r2SCAN run on Ga5NPAs3 (P1), P1 order with 45% unlike pairs finished: volume = 20 Å³/atom
r2SCAN run on BaCu2O2 (I41/amd, no. 141), +1.5% (110) biaxial strain finished: volume = 17 Å³/atom; vs measured: unstrained BaCu2O2 (I41/amd): volume = 16.48 Å³/atom (diffraction)